Simulation summary

Calculations on TcCeAsN (space group P4/nmm) with r2SCAN yield a magnetisation of 0.13 T and a spin polarisation at Fermi level of 20 %.

Experiment gives Y2Si2O7 (C2/m) a shear modulus of 65 GPa and a Poisson's ratio of 0.32. Experiment gives Y2Si2O7 (beta (type C), C2/m) a Young's modulus of 188 GPa (ceramic, 300 K, nanoindentation). Experiment gives Y2Si2O7 (phase not stated) a density of 4.06 g/cm³. Experiment gives Y2Si2O7 (γ, P21/c) a bulk modulus of 112 GPa (ceramic). Calculations on Y2Si2O7 (space group Pnma) with r2SCAN yield a shear modulus of 66.8 GPa, a Young's modulus of 169 GPa, a Poisson ratio of 0.27, a density of 4.09 g/cm³, a hydrostatic bulk modulus of 119 GPa and a universal anisotropy index of 0.52.

With r2SCAN, we obtain for SnMnAgS4 (space group Imma) a mean electron mass of 0.49 m_e.

With r2SCAN, we obtain for Ba2Pd3Ga2 (space group C2/m) an electrons per atom (filled shells, Ba 5p) of 5.9, a band centre from the Fermi level (filled shells, Ba 5p) of -14.05 eV, an electrons per atom (filled shells, Pd 4d) of 9.4, a band centre from the Fermi level (filled shells, Pd 4d) of -2.97 eV, an electrons per atom (filled shells, Ga 4s) of 1.4 and a band centre from the Fermi level (filled shells, Ga 4s) of -6.23 eV.

With r²SCAN+rVV10, we obtain for NdTbBr5 (space group P21/m) a mean electron mass of 1.80 m_e.

With r2SCAN, we obtain for ZrS (space group P4/nmm) an interband ε2 (0.5 eV) of 12, an interband ε2 (0.75 eV) of 12, an interband ε2 (1 eV) of 16, an interband ε2 (1.25 eV) of 22, an interband ε2 (1.5 eV) of 19 and an interband ε2 (2 eV) of 12.

With r2SCAN, we obtain for TiBa7N6 (space group Pbcn) a mean electron mass of 1.10 m_e.

Calculations on Pt9RhSc2 (space group P4/mmm) with r2SCAN yield a shear modulus of 91.3 GPa, a Young's modulus of 242 GPa, a Poisson ratio of 0.32, a density of 17.4 g/cm³, a hydrostatic bulk modulus of 229 GPa and a universal anisotropy index of 0.30.

With r²SCAN+rVV10, we obtain for NaOsCl6 (space group P42/m) a cohesive energy with spin-orbit coupling of 3.19 eV/atom.

Calculations on Fe8V4Y (space group I4/mmm) with r2SCAN yield an electrons per atom (filled shells, Y 4d) of 2.4, a band centre from the Fermi level (filled shells, Y 4d) of -2.34 eV, an electrons per atom (filled shells, V 3d) of 3.9, a band centre from the Fermi level (filled shells, V 3d) of -2.11 eV, an electrons per atom (filled shells, Fe 3d) of 6.8 and a band centre from the Fermi level (filled shells, Fe 3d) of -2.63 eV.

With r²SCAN+U shifted to the HSE06 gap, we obtain for Mn2Si2O7 (space group C2/m) a refractive index at 589 nm (at 32° from c) of 1.76, a refractive index at 589 nm (at 51° from a) of 2.00 and a refractive index at 589 nm (along b) of 2.03.

With r2SCAN, we obtain for Pt3IrNi4 (space group C2/m) a mean Bader charge (Ni) of 0.41 e, a mean Bader charge (Ir) of -0.26 e and a mean Bader charge (Pt) of -0.45 e.

Calculations on the 119Sn Mössbauer spectrum of Ba2SnTaO6 (space group I4/m) with r2SCAN yield an isomer shift against CaSnO3 or SnO2 (Sn) of 2.44 mm/s, a quadrupole splitting (Sn) of -0.03 mm/s, a field gradient Vzz (Sn) of 0.42 ×10²¹ V/m² and a field gradient's asymmetry (Sn) of 0.00.

With r²SCAN+rVV10, we obtain for C14H18MgO6 (space group P2_1/c) a bulk over shear modulus of 1.27, a longitudinal sound speed of 4.27 km/s, a transverse sound speed of 2.65 km/s, a mean sound speed of 2.92 km/s, a Debye temperature of 424 K and a minimum lattice thermal conductivity of 1.3 W/(m K).

Calculations on Np3PtK2O12 (space group R-3m) with r²SCAN+U yield a mean Bader charge (K) of 0.93 e, a mean Bader charge (Pt) of 1.80 e, a mean Bader charge (Np) of 2.86 e and a mean Bader charge (O) of -1.02 e.

Calculations on NaHg2Cl5 (space group P1) with r²SCAN+rVV10 yield an energy above hull of 60 meV/atom, a cohesive energy of 2.26 eV/atom, a density of 4.51 g/cm³ and a formation energy with spin-orbit coupling of -1.106 eV/atom.

With r2SCAN, we obtain for Pd3Ti2Mg (space group P4/mmm) a resistivity times mean free path along worst axis of 13.5 ×10⁻¹⁶ Ω m².

Calculations on Co3FeLa2 (space group Cmcm) with r2SCAN yield a volume of 18 Å³/atom.

With r2SCAN, we obtain for Co5AgS8 (space group F-43m) a reflectance (450 nm) of 40 %, a reflectance (550 nm) of 42 %, a reflectance (633 nm) of 41 % and a reflectance (650 nm) of 41 %.

Calculations on La2CoCu3As4 (space group P-4m2) with HSE06 yield a computed band gap of 0.0 eV.

With HSE06, we obtain for CsBaSiO4H (space group P2_1) a computed least direct gap of 5.34 eV and a computed band gap with spin-orbit coupling of 5.34 eV.

With r2SCAN, we obtain for RhRuSi2 (space group Cm) a mean interband ε2 from 800 to 2500 nm of 17.

With r²SCAN+U, we obtain for MgV4O20P4 (space group P1) a computed band gap of 0.2 eV.

With r²SCAN+U, we obtain for SnTiMnO6 (space group P4_2nm) a mean Bader charge (Mn) of 2.07 e, a mean Bader charge (Ti) of 2.43 e, a mean Bader charge (Sn) of 2.62 e and a mean Bader charge (O) of -1.19 e.